First-principles data

When HfTi2O6 [No. 139] is calculated with DFT-LDA, the volume is 9.4 Å³ per atom.
We ran DFT-LDA on Ga2S2Te [I41md] and found that its volume is 24.3 Å³ per atom.
When ZnSe (zinc monoselenide) is calculated with r2SCAN meta-GGA, the volume is 22.5 Å³ per atom. In experiments on it, the volume is 22.76 Å³/atom (diffraction).
We ran DFT (PBEsol) on CaZn2P2 [No. 164] ((11-20) plane strained biaxially by -1.5%) and found that its volume is 18.1 Å³ per atom. Experiment gives unstrained CaZn2P2 (P-3m1) a volume of 19.31 Å³/atom (diffraction).